DFT results

DFT-PBEsol predicts that a Vac_{Al}^0 center (site 3 of 3) in HfCo4Al3 (No. 123) (32-atom cell) has a mean radial shift ⟨Δr⟩ of the defect's first neighbours (negative if inward) of 0.001 Å and a maximum atomic displacement in the host lattice of 0.062 Å.
DFT-r2SCAN predicts that a Vac_{Te}^0 center (site 1 of 3) in a sheet of Sb4Se3Te3 (20-atom cell) (remark: doubtful) has an electron affinity (EA) of 4.56 eV.
DFT-PBEsol predicts that a Ni_{Pt}^0 center (next to 3 In, 4 La, 1 Ni and 3 Pt) in La2Pt3NiIn2 (No. 156) (32-atom cell) has a density of states N(E) averaged over approximately E_F ± 0.4 eV of 0.532 states/eV per atom.
DFT-r2SCAN predicts that the (100) facet of HgZn2Te3 (No. 119) (8.8 Å film) has an ionization potential (IP) of 5.25 eV.
DFT-HSE06 gives WMoPt4 (No. 123) (remark: doubtful: it includes the strain energy of another functional's geometry) an E_f of -0.35 eV per atom.
DFT (LDA) gives LiAs (P21/c) a volume of 16.9 Å³ per atom. Experimentally, it has a volume of 18.01 Å³/atom (diffraction).
PET-OMAD-S (machine-learned potential) gives Mg6Hg4SeSTe8 (No. 6) an E_f of -0.59 eV per atom.
DFT-r2SCAN predicts that pyrite-type PdN2 has a lattice parameter a of 5.015 Å, a ρ of 7.081 g/cm^3, a mean distance to the closest neighbouring atom of 1.555 Å and a mean N NN distance of 1.227 Å.
HSEsol predicts that HfTiCo2Cu2Al2 (P-4m2) has a density of states N(E) averaged over approximately E_F ± 0.4 eV of 0.559 states/eV per atom.
DFT-PBEsol predicts that a Mn_{Al} center (site 1 of 2) in D022 VAl3 (16.7% Mn) has a density of states N(E) averaged over approximately E_F ± 0.4 eV of 0.782 states/eV per atom, a spin polarization near the Fermi level of 17.35 %, a total magnetization of the cell of 3.261 Bohr magnetons and a maximum atom-resolved spin moment of 2.679 Bohr magnetons.
DFT-PBEsol predicts that a (11-20)-oriented film of BaZnGe (about 9 Å thick) has an electron work function of 3.00 eV.
DFT (LDA) gives the (11-20) facet of MoZnInF6 (No. 149) (8.2 Å film) a theoretical bandgap energy of 0.64 eV.